First-principles data

Os₂VGa in Fm-3m by r²SCAN -> G 143.8 GPa, E-modulus 371 GPa
Mg₂TiO₄ in Imma by HSE -> magnetization M 0.00 Bohr magnetons per atom
LiSr₂PdH₅ in Pmmm by r²SCAN -> density ρ 4.33 g cm⁻³, energy above the convex hull of competing phases 37 meV per atom, cohesive energy 2.90 eV per atom, density of states at the Fermi level 0.21 per eV per atom
Hg3O(SO4) in R3m, no spin by r²SCAN -> computed Eg (direct) 2.95 eV
perovskite SmNiO₃ in Pnma by GGA-PBE (remark: 4f moments left out) -> magnetization M 0.19 Bohr magnetons per atom
B₁₁C₅₈N₁₁ in Pm by r2SCAN+rVV10 -> E_exfol 22.3 meV/Å²
Ag₂Se in Pnma by r2SCAN+rVV10 -> average volume per atom 19.9 Å3/atom [measured: Ag2Se (P212121): volume 19.86 Å³/atom (290 K, diffraction)]
LiAgGa₂Te₄ in I-4 by r²SCAN -> average volume per atom 30.3 Å3/atom
CsAsF₆ in P3m1 by PBE0 -> computed Eg (direct) 9.22 eV, density ρ 3.07 g cm⁻³
ordered Mg₀.₇₅Cd₀.₂₅S in P-43m by HSE -> computed Eg 3.81 eV
AlB2-type CaB₂, nonmagnetic calculation by r²SCAN -> average volume per atom 12.2 Å3/atom
Th3Ni3Sb4 in I-43d by r2SCAN+rVV10 -> density ρ 10.28 g cm⁻³, energy above the convex hull of competing phases -190 meV per atom, cohesive energy 5.51 eV per atom